We ran RPBE on In$_2$Ga$_2$P$_3$As (space group R3m) (-1.5% isotropic strain within the (0001) plane) and found that its volume per atom is 24.9 A^3/atom.
When Hg$_3$SeTe$_2$ (space group P3m1) is calculated with PET-OMAD-S (machine-learned potential), the volume per atom is 32.7 A^3/atom.
We ran GFN1-xTB (tight binding) on W$_3$MoSSe$_7$ (space group P3m1) (-1% isotropic strain within the (0001) plane) (remark: doubtful: it relaxed to a cell whose proportions differ from the given one's by over 8%) and found that its volume per atom is 18.5 A^3/atom.
We ran PBE+U on Mn$_2$TiVO$_6$ (space group P$\bar{1}$) and found that its volume per atom is 10.5 A^3/atom.
We ran PBE on HfMn$_4$Al$_8$ (space group I4/mmm) and found that its volume per atom is 14.2 A^3/atom.
We ran GFN1-xTB (tight binding) on NbRu3O8 (space group Cmmm) (-1.5% uniaxial strain along [100]) (remark: doubtful: it relaxed to a cell whose proportions differ from the given one's by over 8%) and found that its volume per atom is 10.6 A^3/atom.
When Mg$_2$HfSnO$_6$ (space group P4/mmm) is calculated with PBE, the volume per atom is 13.3 A^3/atom.
When double perovskite Ba$_2$CaMoO$_6$ is calculated with r2SCAN, the volume per atom is 14.9 A^3/atom. In the lab, it shows a volume of 14.71 Å³/atom (diffraction).
We ran MACE-MPA-0 (machine-learned potential) on PtPdAu$_6$ (space group P4/mmm) (-2.4% isotropic strain within the (001) plane) and found that its volume per atom is 17.2 A^3/atom.
When TiMoRu$_3$Co$_3$ (space group P4mm) (under an applied pressure of 2 GPa) is calculated with r2SCAN, the volume per atom is 12.6 A^3/atom.
We ran PBE+D3(BJ) on In$_2$GaSe$_3$ (space group C2/m) (-4.5% isotropic strain within the (001) plane) and found that its volume per atom is 25.4 A^3/atom.
When SrFe$_2$HfO$_6$ (space group Imm2) is calculated with SevenNet-0 (machine-learned potential) (remark: not the ground state), the volume per atom is 12.0 A^3/atom.
We ran LDA on GeTa$_2$C$_2$Sn (space group P3m1) and found that its volume per atom is 16.4 A^3/atom.
When Hf3ZrSe8 (space group C2/m) (P-3m1 order) is calculated with PBE+D3(BJ), the volume per atom is 24.3 A^3/atom.
We ran LAK on K2SnBr6 (space group P4/mnc) and found that its volume per atom is 32.8 A^3/atom.
When wurtzite CdTe (space group P63mc) is calculated with PBE, the volume per atom is 36.5 A^3/atom. Experiment gives CdTe (F-43m) a volume of 34.01 Å³/atom (diffraction).